Simulation summary

PET-OMat-S (machine-learned potential) run on TiMo (space group C2/m, No. 12), [001] axis strained uniaxially by +2.25% finished: volume = 16.3 Å³ per atom
DFT (PBE) run on HCdOCl (space group P63mc, No. 186) finished: volume = 16.1 Å³ per atom [lab value: volume 14.87 Å³/atom (diffraction)]
DFT (PBE) run on Pb2TiTaO6 (space group I4/m, No. 87) finished: volume = 13.1 Å³ per atom
PW91 run on ordered Sn0.5Ge0.5 (space group P63mc, No. 186), [0001] axis strained uniaxially by -1.2% finished: volume = 29.5 Å³ per atom
DFT (PBE) run on MnFe2 (space group P-3m1), -4.5% biaxial strain in the (0001) plane (remark: doubtful: the cell isn't fully relaxed) finished: volume = 9.8 Å³ per atom
DFT-LDA run on Mn3Al (space group Fm-3m, No. 225) (remark: not the ground state; doubtful) finished: volume = 10.6 Å³ per atom
rigid-ion Morse (force field) run on cubic perovskite barium zirconate, [111] axis strained uniaxially by +0.5% finished: volume = 14.8 Å³ per atom [lab value: unstrained BaZrO3 (Pm-3m): volume 14.73 Å³/atom (diffraction)]
MACE-MPA-0 (machine-learned potential) run on zirconium diselenide (space group P21/c, No. 14) finished: volume = 23.5 Å³ per atom
EAM (force field) run on NiCu2Al3 (space group P-3m1, No. 164) finished: volume = 13.8 Å³ per atom
DFT (PBE) run on AuIn (space group Fm-3m, No. 225) finished: volume = 23.8 Å³ per atom
DFT (r2SCAN) run on TaOS (space group Cmmm), at 8 GPa finished: volume = 14.8 Å³ per atom
DFT (PBEsol) run on zinc-blende ZnSe (space group F-43m) finished: volume = 22.3 Å³ per atom [lab value: volume 22.76 Å³/atom (diffraction)]
PET-OMat-S (machine-learned potential) run on InGa3P3As (space group Cm, No. 8) finished: volume = 22.9 Å³ per atom
PET-OMat-S (machine-learned potential) run on GaY2BN4 (space group P3m1, No. 156) finished: volume = 14.1 Å³ per atom
PBE+U run on Zn2CrFeO5 (space group P63/mmc, No. 194) finished: volume = 11.6 Å³ per atom
PET-OMat-S (machine-learned potential) run on Ti2WNiSi4 (space group Pm, No. 6), (001) plane strained biaxially by +1.2% finished: volume = 14.0 Å³ per atom
DFT (PBEsol) run on Ag2TaNbO6 (space group R3, No. 146), (0001) plane strained biaxially by +2% finished: volume = 12.2 Å³ per atom
MACE-MPA-0 (machine-learned potential) run on VTi3Si4 (space group Pmmm, No. 47) finished: volume = 14.0 Å³ per atom
DFT (PBEsol) run on CdTiO2Te (space group P4/mmm, No. 123) finished: volume = 17.2 Å³ per atom
PBE+D3(BJ) run on CuC5N3H4S (space group P21, No. 4), (001) plane strained biaxially by +1% finished: volume = 11.5 Å³ per atom [lab value: unstrained CuC5N3H4S (P21): volume 12.08 Å³/atom (293 K, diffraction)]
SCAN run on D022 tantalum trialuminide, 4 GPa finished: volume = 15.1 Å³ per atom [lab value: TaAl3 (I4/mmm) at ambient pressure: volume 15.75 Å³/atom (293 K, diffraction)]
MACE-MPA-0+D3(BJ) (machine-learned potential) run on BaCuF4 (space group Cmc21, No. 36) finished: volume = 14.9 Å³ per atom [lab value: volume 14.46 Å³/atom (diffraction)]
PET-MAD-S 1.6 (machine-learned potential) run on WC-type niobium nitride finished: volume = 11.0 Å³ per atom [lab value: volume 10.44 Å³/atom (diffraction)]
DFT (PBE) run on VAl2 (space group I4/mmm) (remark: not the ground state) finished: volume = 14.9 Å³ per atom